{"compound": "calcium hydroxide-II", "method": "r2SCAN meta-GGA", "ratio of bulk to shear moduli (K/G)": 1.58, "longitudinal sound velocity [km/s]": 6.33, "transverse wave speed cT [km/s]": 3.71, "average elastic wave velocity vm [km/s]": 4.11, "Debye characteristic temperature [K]": 579, "amorphous limit of the lattice thermal conductivity [W/m·K]": 1.7, "expt.": "Ca(OH)2 (P-3m1): longitudinal speed of sound = 5.2 km/s (single crystal, Brillouin scattering), transverse speed of sound = 3.08 km/s (single crystal, Brillouin scattering)"}
{"compound": "MgCu6Al2", "space_group": "#15", "method": "r2SCAN meta-GGA", "plasma energy ħω_p [eV]": 6.59, "root mean square (RMS) electron velocity on the Fermi surface [×10⁵ m/s]": 9.33, "ρλ [×10⁻¹⁶ Ω m²]": 11.0, "minimum plasma frequency [eV]": 6.09, "largest intraband plasma frequency [eV]": 6.94, "product of resistivity and electron mean free path along the most favourable axis [×10⁻¹⁶ Ω m²]": 9.74}